DFT (PBE) predicts that the (110) surface of CaHF [F-43m] (9.5 Å film) has an IP of 4.79 eV.
PBE+rVV10L gives a (001) surface slab of Mg2ZnO3 (approximately 9 Å thick, {110} in cubic notation) a calculated energy gap of 1.24 eV.
HSE06 hybrid DFT gives the (010) surface of RbAgHfTe3 [P21/m] (12.5 Å film) an IP of 5.13 eV.
Experimentally, MgO (Fm-3m) has a formation enthalpy of -601.7 kJ/mol (298 K, Kubaschewski thermochemical tables). SevenNet-l3i5+D3(BJ) (machine-learned potential) gives MgO a formation energy per atom of -2.84 eV per atom.
DFT (PBE) predicts that the point defect Au_Mg (site 2 of 2) in ordered Mg0.8Zn0.2O [R-3m] (1 of 16 replaced) has a substitutional energy of 7.55 eV.
Experimentally, the (110) surface of InSb (F-43m) has an electron affinity of 4.59 eV (single crystal, (110) face, photoelectric threshold minus gap). r2SCAN meta-GGA predicts that the (110) surface of zinc-blende InSb [F-43m] (11.6 Å film) has an electron affinity χ of 3.89 eV.
PW91 gives InBGa4Al6Sb12 [Cm] (remark: doubtful: it includes the strain energy of another functional's geometry) a formation energy referenced to the Cm phases of InGa2Al3Sb6 and BGa2Al3Sb6 of 3.590 meV/atom.
DFT (PBE) gives the point defect V_Te^{0} (next to 3 Bi and 3 Sn) in a sheet of SnBiSbTe4 (simulation box of 28 atoms) a z_max − z_min of the atomic positions of 11.14 Å, an average outward displacement of the defect's nearest neighbors of -0.121 Å and a maximum atomic displacement in the host lattice of 0.295 Å.
DFT (PBE) gives the point defect Sr_Y in CaCu5-type YNi5 (1 of 6 replaced) a mean density of states in a window of roughly ±0.4 eV centred on EF of 1.151 states/eV per atom, a spin polarisation in the vicinity of the Fermi level of -34.35 %, a total magnetization of the cell of 9.489 μ_B and a largest local magnetic moment (spin contribution) of 0.402 μ_B.
DFT (PBE) predicts that PbSn4Se5 [I4/mmm] has a unit cell dimension a of 4.305 Å and a unit cell dimension c of 30.46 Å.
DFT (PBEsol) gives the Ge (111) surface (10.0 Å film with H-terminated surfaces) (remark: doubtful: it includes the strain energy of another functional's geometry) an excess energy per unit surface area vs. the bulk and free H2 molecules of 0.275 J m⁻².
DFT-LDA gives the AuCuSnBi (11-20) surface [P3m1] (slab thickness = 6.5 Å) a mean density of states in a window of roughly ±0.2 eV centred on EF of 0.527 states/eV per atom.
SevenNet-0 (machine-learned potential) gives B4N2PAs [P3m1] (remark: doubtful: it relaxed to a cell whose proportions differ from the given one's by over 8%) a volume per atom of 9.0 Å³/atom.
HSE06@PBE predicts that a sheet of BaBiS2F has an IP of 5.79 eV.
r²SCAN+rVV10 gives a (11-20) film of GeTe (about 8 Å thick, with Pb for the outermost Ge) an electron affinity χ of 3.61 eV.
r2SCAN meta-GGA predicts that the Al3NPSb (010) surface [Cm] (slab thickness = 3.6 Å) has an electron affinity χ of 3.63 eV.
PET-OMat-S+D3(BJ) (machine-learned potential) gives the point defect V_Cd^{0} in CdGa2O4 spinel (pure-element reservoirs, 28-atom supercell) an energy of formation of 5.48 eV.
DFT (PBE) predicts that CoPtSi2 [Pmn21] has a calculated energy gap of 0.00 eV.
PBE+U gives Ti2N2O [Cc] (remark: doubtful) an effective mass of electrons of 1.59 m0.
DFT-LDA gives the Co2C (001) surface [Pnnm] (slab thickness = 7.1 Å) an average nearest-neighbor distance of 1.830 Å, a height difference between the highest and lowest nuclei in the film of 5.674 Å and a smallest interatomic separation of 1.786 Å.
rev-vdW-DF2 predicts that the AlB2 (11-20) surface [P6/mmm] (slab thickness = 6.0 Å) has a workfunction of 5.04 eV.
r2SCAN meta-GGA gives CoCu5 [P2/m] a net magnetization of 0.29 μB/atom.
PBE+D3(BJ) predicts that a free-standing 2D crystal of ordered Bi2S1.5Te1.5 [C2/m] (2L) has an IP of 5.09 eV.
HSE06 hybrid DFT gives MgZnV2F10 [C2] a largest local magnetic moment (spin contribution) of 1.512 μ_B.